Within PBEsol+SOC, CoMn2Ge (F-43m) (uniaxial strain ∥ [001]: +1.5%, transverse dimensions constant) is found to have a total magnetic moment per atom of 1.7 μB per atom. When unstrained CoMn2Ge (F-43m) is measured, the saturation moment per atom is 0.7475 μB (polycrystal, 5 K, SQUID).
Within r2SCAN+D3(BJ), CsNO3 (Pmmn) ((100) plane strained biaxially by +2%) is found to have an energy relative to the unstrained structure of 2.226 meV atom⁻¹ and a mean in-plane stress σ_∥ (positive = tensile) of 0.972 GPa.
Within SevenNet-0 (machine-learned potential), Ga3InP3Sb (R3m) ((0001) plane strained biaxially by +0.5%) is found to have an atomic volume of 24 Å3/atom.
Within HSE06@PBE, Cd2MgSeTe2 (P3m1) is found to have a calculated bandgap energy of 1.6 eV.